Simulation summary

CaEuPBr (P2/m) | r2SCAN meta-GGA | maximum local spin moment: 6.537 μB | formation energy referenced to the R-3m phases of Eu$_{2}$PBr and Ca$_{2}$PBr: 11.62 meV atom⁻¹
Ti$_{4}$AgZn, (110)-oriented slab, thickness ~8 Å, Au replacing the outermost Ag atoms | HSE06 hybrid DFT | density of states within about 0.2 eV of the Fermi energy: 0.392 states/eV per atom | spin polarisation of the electronic states near the Fermi level: 18.41 % | maximum local spin moment: 1.157 μB
tetragonal Co$_{2}$CuAl$_{2}$ (I4/mmm) | vdW-DF2 | magnetic moment: 0.48 μB/atom
hexagonal V$_{2}$W (P6$_{3}$/mmc), v$_{\mathrm{V}}^{×}$ (site 2 of 2), cell size N$_{atoms}$ = 36 | r2SCAN meta-GGA | density of states within about 0.4 eV of the Fermi energy: 0.767 states/eV per atom
orthorhombic RbLiAg$_{2}$Br$_{4}$ (I222) | HISS | calculated largest E$_{g}$ near the Fermi energy: 3.225 eV | calculated ε(lowest unoccupied) − ε(highest occupied): 3.225 eV
tetragonal zinc titanium nitride (ZnTiN$_{2}$) (I-42d), V$_{\mathrm{Zn}}^{×}$, cell size N$_{atoms}$ = 40 | RS-DDH | calculated largest E$_{g}$ near the Fermi energy: 1.904 eV | calculated ε(lowest unoccupied) − ε(highest occupied): 0.000 eV | net spin magnetisation per cell: 2 μB | maximum local spin moment: 0.316 μB
TiVMo2O10 (P4) | PBEsol+DMFT | largest lasting magnetic moment of any d shell in the paramagnetic regime: 0.946 μB | max. d-shell μ$_{inst}$: 1.613 μB
orthorhombic Zr$_{2}$Co$_{2}$Al(010) surface (Immm), t$_{film}$ = 10.4 Å | HSE06 hybrid DFT | calculated E$_{gap}$: 0.00 eV
monoclinic AuAlS$_{2}$(001) surface (C2/c), t$_{film}$ = 5.8 Å | rev-vdW-DF2 | calculated smallest direct gap: 2.131 eV
CdZn4Se4Te (R3m), (11-20) surface, 4.1 Å film | r2SCAN+SOC (remark: doubtful: it includes the strain energy of another functional's geometry) | specific surface energy: 0.24 J m-2
rhombohedral Mg$_{2}$Fe$_{3}$P (R-3m), V$_{\mathrm{P}}^{×}$, 24-atom supercell, referenced to the pure elements | DFT (PBEsol) (remark: not the ground state) | E$_{form}$: 4.32 eV
Ca2CuGa3Al4 (C222), Hg substituting for Ga (5-fold site), 1 in 9 | DFT (PBEsol) | density of states within about 0.4 eV of the Fermi energy: 0.281 states/eV per atom
monoclinic Fe$_{3}$Pt$_{4}$PdNi$_{4}$ (Pm), Ni$_{\mathrm{Fe}}^{×}$ (next to 5 Ni and 7 Pt), 24-atom supercell, referenced to the pure elements | HSE06 hybrid DFT (remark: doubtful: it includes the strain energy of another functional's geometry) | E$_{form}$: 0.51 eV
monoclinic Li$_{2}$In$_{2}$STe$_{3}$ (C2), V$_{\mathrm{In}}^{×}$, cell size N$_{atoms}$ = 32 | r2SCAN+D3(BJ) | net spin magnetisation per cell: 1 μB | maximum local spin moment: 0.292 μB
monoclinic tellurium trioxide (TeO$_{3}$) (C2/m) | rVV10 | average volume per atom: 14.2 A^3/atom; vs measured: TeO3 (R-3c): volume 11.27 Å³/atom (diffraction)
rhombohedral LaPd$_{3}$RhHg (R3m) | MACE-MPA-0 (machine-learned potential) | average volume per atom: 19.0 A^3/atom
kesterite copper zinc silicon sulfide (I-4) | DFT (PBEsol) | crystallographic density D$_{x}$: 4.117 g/cm^3 | ⟨d$_{NN}$⟩: 2.205 Å | average distance d$_{avg}$ from Si to the 4 nearest atoms: 2.155 Å; vs measured: Cu2ZnSiS4 (orthorhombic wurtz-stannite, Pmn21): density 3.97 g/cm³ (calculated from X-ray cell)
RbKSb2S4 (C2), (100) surface, 15.2 Å film | HSE06 hybrid DFT | ionization potential (IP): 5.02 eV
monoclinic Cd$_{3}$ZnSe$_{3}$Te (Cm) | HISS | calculated E$_{gap}$: 1.67 eV
monoclinic Cu$_{6}$Zn$_{3}$Sn$_{3}$S$_{8}$Se$_{4}$ (Cm), Ga$_{\mathrm{Zn}}$ (site 1 of 3), 1 out of 6 | optB88-vdW (remark: doubtful: it includes the strain energy of another functional's geometry) | substitution energy E$_{sub}$: 0.44 eV
tetragonal In$_{5}$PAs$_{2}$Sb$_{2}$(100) surface (I-4m2), t$_{film}$ = 8.8 Å | r2SCAN meta-GGA | ⟨d$_{NN}$⟩: 2.664 Å | distance between the top and bottom atomic planes of the slab: 7.591 Å | shortest interatomic distance: 2.530 Å
Hf5MoN6 (P-6m2), neutral N vacancy (site 2 of 3), 48-atom cell, from the pure elements | r2SCAN meta-GGA (remark: doubtful) | E$_{form}$: 3.71 eV
Nb2Rh5Pt5 (C2/m) | PET-MAD-S 1.6 (machine-learned potential) | lowest ω$_{opt}$(Γ) (< 0 if imaginary): 87.42 1/cm
tetragonal MoNi$_{2}$Cu(110) surface (P4/mmm), t$_{film}$ = 7.3 Å | HSE06 hybrid DFT | calculated E$_{gap}$: 0.00 eV